DFT results

CuAlF₄ in No. 215 (at 2 GPa) was studied in GW (G₀W₀@LDA), where its calculated lowest direct bandgap equals 4.207 eV.

Within vdW-DF3-opt2, La₃Cu in No. 62 (+1.5% biaxial strain in the (001) plane) is found to have a DOS near EF (about ±0.4 eV) of 1.348 states/eV per atom.

Fe₂NiSi in No. 123 was studied in r2SCAN, where its total magnetic moment per atom equals 1.29 μB/atom. Experimentally, Fe2NiSi (inverse Heusler, Hg2CuTi type, F-43m) has a saturation moment per atom of 1.025 μB (SQUID magnetometry).

PbPdSe₂O₆ in No. 15 (on the lattice of BaPdSe2O6) was studied in HSE06, where its calculated E_gap equals 3.08 eV.

Within MACE-MPA-0+D3(BJ) (machine-learned potential), C6H16Cu2N2O12 in P-1 (at 1.5 GPa) is found to have a volume per atom of 8.9 A^3/atom. Experiment gives C6H16Cu2N2O12 (P-1) at ambient pressure a volume of 9.22 Å³/atom (293 K, diffraction).

orthorhombic BaSi₂ (+3.6% biaxial strain in the (100) plane, other dimensions held) was studied in r2SCAN, where its calculated E_gap equals 1.10 eV. As measured, unstrained BaSi2 (orthorhombic, BaSi2 type, Pnma) has a band gap of 1.3 eV (300 K, indirect; one of two listed values).

LiScPb2O6 in R3 was studied in HSE06, where its calculated lowest direct bandgap equals 2.248 eV.

PtPd2Au in P4/mmm (+3% biaxial strain in the (001) plane) was studied in r2SCAN (remark: doubtful), where its strain energy Es equals 9.142 meV atom⁻¹.

InGaAlAs₃ in No. 107 was studied in PET-MAD-S 1.6 (machine-learned potential), where its frequency of the lowest Γ-point optical mode (negative values denote imaginary frequencies) equals 42.82 1/cm.

Within r2SCAN, AgCo₄Ni₃ in No. 156 is found to have an elastic modulus C13 of 104.6 GPa, an elastic modulus C33 of 329.3 GPa, an elastic modulus C44 of 52.38 GPa, a maximum site-projected spin moment of 1.950 μB, a ν_VRH of 0.327 and a longitudinal sound speed in the polycrystalline material of 5.542 km s⁻¹.

MgCdZn₂O₄ in No. 6 (-1% biaxial strain in the (010) plane) was studied in PBEsol, where its calculated E_gap equals 0.80 eV.

Hf₂Ir₂Co₂InPb in No. 115 was studied in BLYP, where its calculated E_gap equals 0.00 eV.

YBO3 in R-3c was studied in HSE06, where its E_onset (α = 10 μm⁻¹) equals 8.027 eV, its reflectance at 589 nm equals 7.204 %, its refractive index at 589 nm equals 1.734, its Im(ñ) at 589 nm equals 0.000, its refractive index at 193 nm equals 1.962 and its Im(ñ) at 193 nm equals 0.000.

Ag3VS3Te in R3m was studied in PBEsol, where its formation energy equals -0.33 eV atom⁻¹.

Within PBEsol, Cr3BP in Cmcm is found to have a DOS near EF (about ±0.2 eV) of 1.043 states/eV per atom.

CsTlTcFCl₅ in No. 44 was studied in r2SCAN+SOC, where its DOS near EF (about ±0.4 eV) equals 0.859 states/eV per atom.

Ca₃Ta₂O₃Se₄ in No. 173 (on the lattice of Ca3Ta2O3S4) was studied in SevenNet-l3i5 (machine-learned potential), where its elastic modulus C44 equals 30.20 GPa, its ν_VRH equals 0.358, its longitudinal sound speed in the polycrystalline material equals 4.121 km s⁻¹, its transverse acoustic velocity vT in polycrystalline form equals 1.936 km s⁻¹ and its θD^el equals 243.6 K.

CuAl in No. 221 (on the lattice of NiAl) was studied in PBEsol, where its DOS near EF (about ±0.2 eV) equals 0.272 states/eV per atom, its average band velocity magnitude at EF equals 8.740 10⁵ m/s, its elastic modulus C11 equals 191.9 GPa, its elastic modulus C12 equals 198.9 GPa and its elastic modulus C44 equals 93.12 GPa.

Within r2SCAN, CoNi₇Si₂Ge₂ in No. 6 (at 15 GPa) is found to have a volume per atom of 10.4 A^3/atom.

Within MACE-MPA-0 (machine-learned potential), Mg₂Y₃In in No. 65 (remark: without LO-TO splitting) is found to have a top zone-centre optical mode of 212 1/cm.

Ti₆PdPt in No. 200 was studied in MACE-MPA-0 (machine-learned potential), where its VRH shear modulus G equals 58.92 GPa, its Hill Young's modulus EH equals 158.2 GPa, its elastic modulus C11 equals 232.6 GPa, its elastic modulus C12 equals 135.3 GPa, its elastic modulus C44 equals 66.97 GPa and its ν_VRH equals 0.343.

Within r2SCAN, BaBiCuS₃ in No. 63 is found to have a calculated E_gap of 1.77 eV.

Within PBEsol, ZrSnPtTe6 in Cm is found to have a volume per atom of 28.3 A^3/atom.

Within rSCAN, TiPtGa in P63/mmc is found to have a volume per atom of 15.2 A^3/atom.